At the GGA-PBE level, cubic strontium iron osmium oxide Sr2FeOsO6 (Fm-3m) (+3% biaxial strain parallel to (111)) shows a V/N of 13 Å³ per atom.
According to PBE+D3(BJ), WTaSe2Te2 (P3m1) has a density of 9.515 g/cm3, an average nearest-neighbor distance of 2.630 Å, a lattice constant a of 3.455 Å, a length of lattice vector c of 13.13 Å and an avg. NN distance at the Ta site (6 neighbors) of 2.678 Å.
According to GGA-PBE, B2 MgLu has a B0 of 45 GPa.
Experimentally, GaTe0.5Se0.5 (alloy, monoclinic, C2/m) has a band gap of 1.8 eV (nanostructure, photoluminescence). At the PBE0@PBE level, hexagonal Ga2TeSe (P-6m2) (30% unlike-species pairs, P-6m2 ordering) shows a computed band gap of 1.3 eV.
According to LDA, monoclinic indium gallium aluminum selenide InGaAl2Se6 (Cm) (-1.2% biaxial strain parallel to (001)) has a computed band gap of 1.2 eV.
At the GGA-PBEsol level, BaCaAu2Si2 (Pmm2) shows a near-Fermi-level density of states (DOS, window half-width ≈ 0.2 eV) of 0.565 states/eV per atom.
According to GGA-PBEsol, Sc2Au2O3Se3 (C2) (+1% uniaxial strain along [100], other dimensions held) has a strain energy of 0.998 meV per atom and a uniaxial stress (tension positive) of 2.023 GPa.
According to LAK, orthorhombic SnSi3CGe3 (Pmm2) has a near-Fermi-level density of states (DOS, window half-width ≈ 0.2 eV) of 0.077 states/eV per atom.
In the lab, GeO2 (P3121) shows a band gap of 6.6 eV (hexagonal, quartz type). At the r²SCAN level, alpha-quartz germanium(IV) oxide (P3121) shows a computed band gap of 4.1 eV.
At the MACE-MPA-0 (machine-learned potential) level, Sr2HfSnO6 (I4/m) (remark: without LO-TO splitting) shows a maximum zone-center phonon frequency (no LO-TO splitting) of 744 cm⁻¹.
Experimentally, MgTiO3 (R-3) has a = 5.054, c = 13.898 Å (ilmenite, ceramic, hexagonal setting, X-ray diffraction) and a density of 3.85 g/cm³. According to LDA, geikielite (MgTiO3) (R-3) has a lattice constant a of 5.000 Å, a length of lattice vector c of 13.68 Å, a density of 4.042 g/cm3 and an average nearest-neighbor distance of 1.884 Å.
According to HSE06@PBE, rhombohedral NaAgClBr (R3m) (+1% biaxial strain parallel to (0001)) has a computed smallest direct gap of 3.630 eV.
According to GGA-PBEsol, TaNbP2 (Imm2) has a B0 of 212 GPa.
According to GFN1-xTB (tight binding), wurtzite beryllium telluride (+1.5% strain applied along the [11-20] axis) has a V/N of 22 Å³ per atom.
According to MACE-MPA-0 (machine-learned potential), rhombohedral manganese tin arsenide Mn3SnAs (R-3m) (remark: not the ground state; doubtful: it relaxed to a cell whose proportions differ from the given one's by over 8%) has a B0 of 69 GPa.
According to PBE+U, KIn2CrF10 (Pmma) has a V/N of 15 Å³ per atom.
According to GGA-PBE, hexagonal Co-Cu compound CoCu (P-6m2) (+1.6% strain applied along the [11-20] axis) has a near-Fermi-level density of states (DOS, window half-width ≈ 0.2 eV) of 0.988 states/eV per atom, a Fermi velocity averaged over the Fermi surface of 3.169 10⁵ m/s, a spin polarisation near the Fermi level of -65.15 % and a largest on-site spin moment of 1.613 μ_B.
According to rev-vdW-DF2, trigonal Ge2SbAuTe5 (P3m1) has a formation enthalpy of 0.0 eV per atom.
According to LDA, ε-TiH2 (I4/mmm) (-1% biaxial strain in the (110) plane) has a near-Fermi-level density of states (DOS, window half-width ≈ 0.2 eV) of 0.389 states/eV per atom, a Fermi velocity averaged over the Fermi surface of 2.360 10⁵ m/s, a strain energy of -0.049 meV per atom and a mean biaxial stress (tension positive) of -0.807 GPa.
At the LDA level, orthorhombic rubidium nickel telluride Rb2NiTe2 (Immm) (+3% shear deformation between [100] and [010]) shows a lowest zone-center optical phonon frequency (negative if imaginary) of 43.31 cm⁻¹.
According to r²SCAN, A15 Zr3Au has a near-Fermi-level density of states (DOS, window half-width ≈ 0.2 eV) of 0.895 states/eV per atom.
According to GFN1-xTB (tight binding), HfSi2N4 (R3m) (-1% biaxial strain in the (11-20) plane) (remark: doubtful) has a direction-averaged hole mass mh (harmonic mean) of 1.976 m_0.
In the lab, CrPS4 (C2/m) shows an optical gap of 1.4 eV (optical absorption edge). According to HSE06, monoclinic chromium phosphorus tetrasulfide (C2/m) (antiferromagnetic order between adjacent (110) planes) has a computed band gap of 2.4 eV.
At the PBE+D3(BJ) level, monoclinic cadmium tin zinc oxide Cd2SnZnO4 (Pm) shows a formation enthalpy of -1.1 eV per atom.